Computed values

* delafossite TaAgN2 in R-3m: DFT-HSE06 volume per atom 13 Å³ per atom
* V2O5 in P21/m, spin polarization neglected: r2SCAN+U+rVV10 volume per atom 13 Å³ per atom [lab value: V2O5 (Pmmn): volume = 12.65 Å³/atom (diffraction)]
* AlAg11Ca in C2/m: DFT-r2SCAN volume per atom 19 Å³ per atom
* Be3Te5 in P42/nnm: r2SCAN+rVV10 volume per atom 27 Å³ per atom
* Th3Sc2Be3O12 in Ia-3d: DFT-r2SCAN volume per atom 12 Å³ per atom
* YAl(BO3)2 in R-3: DFT-r2SCAN volume per atom 10 Å³ per atom
* Bi2Nb9O7 in I4mm: DFT-r2SCAN volume per atom 15 Å³ per atom
* Cu2TlRbO2 in P-4m2: r2SCAN+U volume per atom 20 Å³ per atom
* half-Heusler BiNiMg: r2SCAN+rVV10 volume per atom 20 Å³ per atom
* CuSbTe2 in R-3m: DFT-r2SCAN volume per atom 29 Å³ per atom
* Be2GeO4 in I-4: DFT-r2SCAN volume per atom 9 Å³ per atom
* SrGe2O5 in Cmce: DFT-r2SCAN volume per atom 11 Å³ per atom
* rock-salt ScAs in Fm-3m: DFT-r2SCAN volume per atom 21 Å³ per atom [lab value: volume = 20.39 Å³/atom (diffraction)]
* Ni2MgY6 in Immm: DFT-r2SCAN volume per atom 26 Å³ per atom
* ReTa4Cs5OF28 in P1: r2SCAN+rVV10 volume per atom 18 Å³ per atom
* L12 Ni3Ti: DFT-r2SCAN volume per atom 11 Å³ per atom [lab value: Ni3Ti (P63/mmc): volume = 11.67 Å³/atom (diffraction)]
* YTiO3F in C2/m: DFT-r2SCAN volume per atom 14 Å³ per atom
* LaHgGaTiO6 in Pc: r2SCANh volume per atom 12 Å³ per atom
* BeSiAs2 in P-42c: DFT-r2SCAN volume per atom 19 Å³ per atom
* B2 MgLa in Pm-3m: DFT-PBEsol volume per atom 30 Å³ per atom [lab value: volume = 31.29 Å³/atom (diffraction)]
* Sc7Ti4N12 in P-1: DFT-PBEsol volume per atom 11 Å³ per atom
* KAsP2O7 in C2/c, spin polarization neglected: DFT-r2SCAN volume per atom 14 Å³ per atom
* GaAs in Pnnm: r2SCAN+rVV10 volume per atom 23 Å³ per atom [lab value: GaAs (F-43m): volume = 22.59 Å³/atom (diffraction)]
* SnGeO4 in Cmmm: DFT-r2SCAN volume per atom 11 Å³ per atom
* Rb4CuCdSnAs in Pmma: DFT-r2SCAN volume per atom 37 Å³ per atom
* ScSbTe in P4/nmm: r2SCAN+rVV10 volume per atom 25 Å³ per atom
* Be3N in P-3m1: DFT-r2SCAN volume per atom 9 Å³ per atom
* Cd5MgSi6P12 in Pc: HSEsol volume per atom 21 Å³ per atom
* Ti6LiC5O2 in R-3m: DFT-r2SCAN volume per atom 10 Å³ per atom
* CsBiC2O6 in P21: rev-vdW-DF2 volume per atom 16 Å³ per atom
* Sn2ZrO6 in Pnnm: DFT-r2SCAN volume per atom 12 Å³ per atom
* Sn2Ag3Ge3P6 in I-43m: DFT-r2SCAN volume per atom 21 Å³ per atom [lab value: volume = 20.26 Å³/atom (diffraction)]